Computed values

crystal, symmetry, case, theory, remark, result, experimental value
SrTiO3 (strontium titanium trioxide), "P21/m, #11", "(11-1)-oriented surface, O termination above 2 O, from the bulk band edges", r2SCAN meta-GGA, -, electron affinity 1.92 eV, "SrTiO3 (perovskite, Pm-3m): electron affinity 4.1 eV (single crystal)"
B1 strontium monoselenide(210), -, SrSe termination above SrSe, r2SCAN+rVV10, -, mean in-plane tensile surface stress 0.4 N/m, -
CuAl3P2Se2, P-4m2, "interstitial H, in the growth that favours it most", r2SCAN with HSE06 band edges, -, defect formation energy with EF halfway between the VBM and CBM 1.70 eV, -
ErSF(100), "P4/nmm, #129", ErSF termination above ErSF, r2SCAN meta-GGA, -, surface energy 0.94 J m⁻², -
La5P4Se(011), "Immm, #71", "La termination above P, La, P, La, P, La and P and, on the other side, Se termination above La", r2SCAN+rVV10, -, avg. surface energy γs 1.15 J m⁻²; mean direction-averaged surface stress (tensile positive) 0.5 N/m, -
NbAu2(0001), "P6/mmm, #191", a half-occupied layer of Nb termination above 2 Au, r2SCAN meta-GGA, -, workfunction 4.42 eV, -
Ba4SeS3, "Cmmm, #65", H interstitial, HSE06 hybrid DFT, -, (+1/-1) level relative to the valence band maximum 2.04 eV; (+1/-1) level's depth below the conduction band minimum 0.95 eV, -
ThCr2Si2-type SrCo2Si2, I4/mmm, "(101) surface, ending in Si over Co", r2SCAN meta-GGA, -, workfunction 4.32 eV, -
B4 zinc monoxide, -, F replacing O complexed with Sn replacing Zn, PBE0, -, pair binding energy (positive means attraction) for F_O^{+1} + Sn_Zn^{+2} → (F_O-Sn_Zn)^{+3} -1.19 eV, -
Cu2Al2Te3S, "C2, #5", "F replacing S, in the growth limit that most favours this defect", r2SCAN+rVV10 with HSE06 band edges, -, defect formation energy with EF halfway between the VBM and CBM 2.51 eV, -
AgInW2O8, P2/c, "Ag on In's site, in the growth that favours it most", r2SCAN with HSE06 band edges, further charges may be stable, defect formation energy with EF halfway between the VBM and CBM 0.87 eV, -
Gd0.875Ca0.125TiO3, "Pnma, #62", random-alloy phase, r2SCAN+U, -, mean Gd–O NN distance 2.47 angstrom; mean Ca–O NN distance 2.51 angstrom, -
Ba(NH3)(BH4)2(100), "Pnma, #62", 2 H (out of H2B) termination above B (out of H2B) and H, r2SCAN meta-GGA, -, calculated band gap energy at the crystal face 6.15 eV, -
PtF4, Fdd2, Mn on Pt's site, HSE06 hybrid DFT, further charges may be stable, (0/-1) level relative to the valence band maximum 2.34 eV; (0/-1) level's depth below the conduction band minimum 1.10 eV, -
MgZnTeSe, R3m, Te vacancy, r2SCAN+rVV10 with HSE06 band edges, -, (+2/0) level relative to the valence band maximum 1.08 eV; (+2/0) level's depth below the conduction band minimum 1.45 eV; (0/-1) level relative to the valence band maximum 1.93 eV; (0/-1) level's depth below the conduction band minimum 0.60 eV; (-1/-2) level relative to the valence band maximum 1.95 eV; (-1/-2) level's depth below the conduction band minimum 0.59 eV, -
MgIn2F4(110), "C2/c, #15", In termination above F, r2SCAN meta-GGA, -, mean in-plane tensile surface stress 0.1 N/m, -
YRh2GeSi, I4mm, "(101) surface, ending in half a plane of Y over Rh", r2SCAN meta-GGA, -, avg. surface energy γs 1.94 J m⁻²; mean direction-averaged surface stress (tensile positive) 0.5 N/m, -
β-gallium sesquioxide, "C2/m, #12", "Pb replacing Ga, 4i site, fractional coordinates 0.34, 0, 0.19, growth regime where this defect forms most readily", r2SCAN with HSE06 band edges, -, formation energy at the VBM for charge state 0 2.34 eV; formation energy at the VBM for charge state -1 5.72 eV, -
Ba3SrNb2O9, "P63/m, #176", "neutral Nb vacancy defect, Nb-rich", r2SCAN meta-GGA, -, formation energy E_f 13.50 eV, -
YZr4O9(203), "P1, #1", "ZrO termination above O, from the bulk band edges", r2SCAN meta-GGA, -, ionization potential (IP) 2.60 eV, -
3C-SiC, F-43m, N on C's site next to P on Si's site, HSE06 hybrid DFT, -, pair binding energy (positive means attraction) for Fermi energy at the valence band edge -1.10 eV; pair binding energy (positive means attraction) for Fermi energy at mid-gap -1.10 eV; pair binding energy (positive means attraction) for Fermi energy at the conduction band edge -0.59 eV; pair binding energy (positive means attraction) for neutral defects -0.59 eV, -
CdZnTe2, "P-4m2, #115", Cd self-interstitial, r2SCAN+rVV10 with HSE06 band edges, further charges may be stable, (+2/+1) level relative to the valence band maximum 1.11 eV; (+2/+1) level's depth below the conduction band minimum 0.71 eV; (+1/0) level relative to the valence band maximum 1.34 eV; (+1/0) level's depth below the conduction band minimum 0.48 eV, -
SrCa2O3, "P-3m1, #164", "F replacing O, 1b (0, 0, 0.5)", r2SCAN with HSE06 band edges, -, (+1/0) level relative to the valence band maximum 4.97 eV; (+1/0) level's depth below the conduction band minimum 0.03 eV, -
Ca2BiO4(311), "Fd-3m, #227", "O (out of 4 O) termination above a half-occupied layer of Ca, 3 O (out of 4 O) and Bi", r2SCAN meta-GGA, -, surface energy 0.72 J m⁻², -